Compound & Symmetry & System & measured & Theory & Remark & Result \\
\hline
rhombohedral VCr3Si4 & R3 & ε_biax = +2.4% in the (0001) plane, all other strains zero & - & PW91 & - & N(E) within ~0.2 eV of E_F 1.004 states/eV per atom; E(ε) − E(0) 18.49 meV per atom; average in-plane stress (tensile positive) 9.723 GPa \\
monoclinic SnMoTe4 & P2/m & - & - & LDA & doubtful: it includes the strain energy of another functional's geometry & ΔH_f -0.08 eV per atom \\
monoclinic Hf4ZrO10 & C2/m & under an applied pressure of 2.5 GPa & - & PBEsol & - & maximum distance from Hf to its first-shell neighbors 2.174 angstrom; volume strain ε_V -0.907 % \\
trigonal Ni3Au2CuSn6 & P-3m1 & - & - & revPBE & - & mean atomic volume 19.9 Å³/atom \\
orthorhombic NaSH & Pbcm & - & NaSH (R-3m): formation enthalpy -236.4 kJ/mol, or -0.8167 eV/atom (298 K) & PBE+D3(BJ) & - & ΔH_f -0.78 eV per atom \\
LiCuBr2 & - & sheet, -1% uniaxial strain in its plane, at right angles to a shortest lattice vector & - & HSE06+D3(BJ) & - & calculated energy gap 4.06 eV \\
tetragonal LiMgH2 & P4/mmm & under an applied pressure of 10 GPa & - & r²SCAN+D3(BJ) & - & N(E) within ~0.2 eV of E_F 0.183 states/eV per atom; average band velocity magnitude at E_F 6.918 10⁵ m/s; Hill-averaged shear modulus G_H 27.82 GPa; E_VRH 73.54 GPa; elastic stiffness coefficient c11 154.1 GPa; elastic stiffness coefficient c12 46.14 GPa \\
orthorhombic SnGeO4 & Pnc2 & - & - & rigid-ion Morse (force field) & - & mean atomic volume 10.6 Å³/atom \\
R-Nb2O5 & C2/m & under uniaxial strain of +0.5% in the [010] direction & unstrained Nb2O5 (C2/m): volume 14.64 Å³/atom (diffraction) & SevenNet-l3i5 (machine-learned potential) & - & mean atomic volume 14.7 Å³/atom \\
LuInScAlO6 & R3 & - & - & WC & - & electron effective mass m* 0.41 m_0 \\
monoclinic Hf2CN & P2/m & - & - & r2SCAN & - & ΔH_f -1.66 eV per atom \\
trigonal SnSi5 & P3m1 & -2.4% (0001) biaxial strain & - & TPSS & - & mean atomic volume 21.7 Å³/atom \\
C40 TaSi2 & P6_222 & - & density 9.14 g/cm³ (hexagonal, theoretical density), a = 4.77, c = 6.55 Å & PBEsol & - & density ρ 9.178 g cm⁻³; average nearest-neighbor distance ⟨d_NN⟩ 2.565 angstrom; a-axis length 4.763 angstrom; c lattice constant 6.550 angstrom; mean distance between the silicon site and the 10 closest atoms 2.680 angstrom \\
In2Y3Al3N8 & Cm & - & - & r2SCAN & - & electron effective mass m* 0.27 m_0 \\
SrRuO3 & I4/mcm & - & SrRuO3 (orthorhombic perovskite, Pnma): saturation moment per atom 0.32 μB (single crystal, magnetization) & PW91 & - & net magnetization 0.32 μB/atom \\
orthorhombic CuInPCl & I2_12_12_1 & ε_biax = +2% in the (001) plane, all other strains zero & - & PBEsol & - & average nearest-neighbor distance ⟨d_NN⟩ 2.372 angstrom; shortest bond length from P to its first coordination sphere 2.214 angstrom; maximum distance from P to its first-shell neighbors 2.495 angstrom \\
tetragonal GaSb & P4/mmm & under an applied pressure of 1.5 GPa & - & PBEsol & - & lowest zone-center optical phonon frequency (negative if imaginary) 39.26 1/cm \\
trigonal InGaAlP3 & P3m1 & under +3.6% shear between [1-100] and [0001] & - & GFN1-xTB (tight binding) & - & E(ε) − E(0) 2.722 meV per atom; shear stress τ 1.057 GPa \\
MgPbBi2 & P4/mmm & +1.2% biaxial strain in the (001) plane & - & LDA & - & mean atomic volume 28.1 Å³/atom \\
half-Heusler MgNiBi & - & under an applied pressure of 3 GPa & - & LDA & - & N(E) within ~0.2 eV of E_F 0.478 states/eV per atom; average band velocity magnitude at E_F 6.748 10⁵ m/s \\
monoclinic YSc6N7 & C2/m & -1% (010) biaxial strain & - & PBE & - & E(ε) − E(0) 3.317 meV per atom; average in-plane stress (tensile positive) -4.483 GPa \\
Pb4S2SeTe & P2/m & -0.5% biaxial strain in the (001) plane & - & optB88-vdW & - & mean atomic volume 29.9 Å³/atom \\
B31 NiSi & - & - & formation enthalpy -85.3 kJ/mol (298 K) & LDA & - & ΔH_f -0.61 eV per atom \\
tetragonal SnSF2 & P4/mmm & - & - & PBEsol & - & N(E) within ~0.2 eV of E_F 0.862 states/eV per atom; average band velocity magnitude at E_F 1.703 10⁵ m/s; Hill-averaged shear modulus G_H 32.68 GPa; E_VRH 82.98 GPa; elastic stiffness coefficient c11 178.4 GPa; elastic stiffness coefficient c12 7.15 GPa \\
AgLiCl2 & R-3m & +1% uniaxial strain along [0001], other dimensions held & - & MACE-MPA-0+D3(BJ) (machine-learned potential) & without LO-TO splitting & highest optical phonon frequency at Γ 287 1/cm \\
tetragonal HfSe2 & I4_1/amd & - & - & SevenNet-l3i5 (machine-learned potential) & - & mean atomic volume 26.9 Å³/atom \\
orthorhombic Ag3CuIn4 & Pmm2 & -0.75% (001) biaxial strain & - & r2SCAN & - & mean atomic volume 20.3 Å³/atom \\
face-centered cubic Ru & - & - & Ru (A3, P63/mmc): Debye temperature 580 K; Ru (hcp, P63/mmc): Poisson's ratio 0.25, longitudinal speed of sound 6530 m/s (293 K), transverse speed of sound 3740 m/s, or 3.74 km/s & PBE & - & elastic stiffness coefficient c44 244.7 GPa; ν (Hill average) 0.248; polycrystalline longitudinal elastic wave velocity v_l 6.785 km s⁻¹; transverse acoustic velocity v_T in polycrystalline form 3.929 km s⁻¹; θ_D from elastic constants 539.2 K \\
tetragonal Al5Ga3N8 & P-4 & -1.2% (100) biaxial strain & - & PET-OMat-S (machine-learned potential) & - & E(ε) − E(0) 2.836 meV per atom; average in-plane stress (tensile positive) -3.494 GPa \\
tetragonal WMoO6 & P4cc & under uniaxial strain of +1.5% in the [001] direction & - & HSE06@PBE & - & calculated E_g (direct) 2.477 eV \\
InGa2B2N5 & I-4m2 & - & - & PET-MAD-S 1.6 (machine-learned potential) & - & incompressibility 231 GPa \\
rhombohedral In2AsSb & R3m & under uniaxial strain of +2% in the [1-100] direction & - & PBEsol & - & E(ε) − E(0) 2.028 meV per atom; uniaxial stress σ (positive in tension) 1.127 GPa \\